Simulation summary

Within WC, monoclinic V2NbTaO10 in Pm is found to have an electron effective mass m* of 1.26 m₀.

Within PBE, FeRhNi2 in Fm-3m (on the lattice of FeCoNi2) is found to have a computed band gap Eg of 0.00 eV.

Within PET-OMat-S (machine-learned potential), 2H-SiC in P63mc (P = 12 GPa, initial structure: wurtzite) is found to have a ΔH with respect to P63mc (form 1) of 4.60 meV per atom.

Within LDA, stishovite (SiO2) in P42/mnm is found to have a cell volume per atom of 7.7 Å³/atom. Measurements on SiO2 (P42/mnm) find a volume of 7.75 Å³/atom (diffraction).

Within PET-OMAD-S+D3(BJ) (machine-learned potential), monoclinic ordered Ge0.5Si2.5N4 in Pm (-2% biaxial strain parallel to (001)) is found to have a cell volume per atom of 10.4 Å³/atom.

rhombohedral NbLi2PO6 in R3 was studied in PBE, where its softest optical mode frequency at q = 0 (negative if unstable) equals 177.1 cm^-1, its average electronic part of the relative permittivity equals 4.147, its long-wavelength refractive index n∞ averaged over polarisation directions equals 2.037 and its ne − no equals -0.376.

Within MACE-MPA-0 (machine-learned potential), Ca2LaRuO6 in R-3 (remark: not the ground state) is found to have an isotropic shear modulus μ (Hill approximation) of 49.33 GPa, an isotropic Young's modulus in the Voigt–Reuss–Hill (VRH) scheme of 129.8 GPa, a C11 of 210.3 GPa, a C12 of 97.48 GPa, a C13 of 73.24 GPa and a C33 of 164.3 GPa.

tetragonal Ga2S2Te in I41md (+1.2% biaxial strain parallel to (001)) was studied in PBEsol (remark: without LO-TO splitting), where its top zone-centre optical mode equals 373 cm^-1.

tetragonal NbRuBa2O6 in P4/mmm (+2% biaxial strain parallel to (001)) was studied in PBE, where its cell volume per atom equals 14.0 Å³/atom.

Within r2SCAN, hexagonal Ce2BeAs2Te in P-6m2 is found to have a largest local spin magnetic moment μ_spin of 0.987 μ_B.

orthorhombic Al2AsPO8 in P222 was studied in PBE+D3(BJ), where its directionally averaged hole effective mass (harmonic mean) equals 4.591 m₀.

Within GFN1-xTB (tight binding), orthorhombic Ga3AlAs3Bi in Amm2 is found to have a softest optical mode frequency at q = 0 (negative if unstable) of -33.35 cm^-1.

Within rev-vdW-DF2, hexagonal HfCdRb2Se4 in P-6m2 (+0.75% biaxial strain parallel to (0001)) (remark: doubtful) is found to have a DOS within ~0.2 eV of EF of 0.547 states/eV per atom.

tetragonal LaGe2TaO6 in P4/mmm was studied in SevenNet-l3i5 (machine-learned potential), where its enthalpy of formation equals -1.59 eV atom⁻¹.

Ba2HfS4 in I4/mmm was studied in PBE (remark: doubtful), where its shortest Ba–neighbor distance in the first coordination shell equals 3.083 angstrom.

Within PBEsol, trigonal YLaO3 in P-3m1 (-1.5% biaxial strain parallel to (0001)) is found to have an energy relative to the unstrained structure of 5.670 meV per atom and a direction-averaged in-plane stress σip (positive for tension) of -4.084 GPa.

tetragonal NaSb in P4/mmm was studied in LDA+SOC (remark: doubtful), where its DOS within ~0.2 eV of EF equals 0.317 states/eV per atom.

Within PBEsol, GeSiCSn in P3m1 (-2% biaxial strain in the (0001) plane) is found to have a cell volume per atom of 17.7 Å³/atom.

theta-Ga2Cu (+3% biaxial strain parallel to (001)) was studied in r2SCAN, where its softest optical mode frequency at q = 0 (negative if unstable) equals 80.03 cm^-1.

trigonal ZrS2 in P-3m1 (-1.5% biaxial strain parallel to (0001)) was studied in PBE+D3(BJ), where its a equals 3.579 angstrom, its c equals 5.748 angstrom, its density ρ equals 4.045 g/cm³, its mean NN distance equals 2.546 angstrom, its shortest Zr–neighbor distance in the first coordination shell equals 2.546 angstrom and its maximum first-shell Zr–neighbour separation r_max equals 2.546 angstrom. In experiments on unstrained ZrS2 (CdI2 type (C6), P-3m1), a = 3.69, c = 5.86 Å. In experiments on unstrained ZrS2 (P-3m1), the density is 3.82 g/cm³ (pycnometry).

rhombohedral MnMg4O5 in R-3m (uniaxial strain ∥ [0001]: +1.6%, transverse dimensions constant) was studied in PBE+U, where its net magnetic moment μ equals 0.50 Bohr magnetons per atom.

Within PBEsol, orthorhombic Hf2CN in Imma is found to have an enthalpy of formation of -1.57 eV atom⁻¹.

Within PBEsol, monoclinic ZnCd2MgO4 in Pm (+1.6% biaxial strain parallel to (100)) is found to have a cell volume per atom of 13.7 Å³/atom.

Within r2SCAN, w-BN (remark: doubtful: it includes the strain energy of another functional's geometry) is found to have a ΔE relative to Fmm2 of 90.43 meV per atom.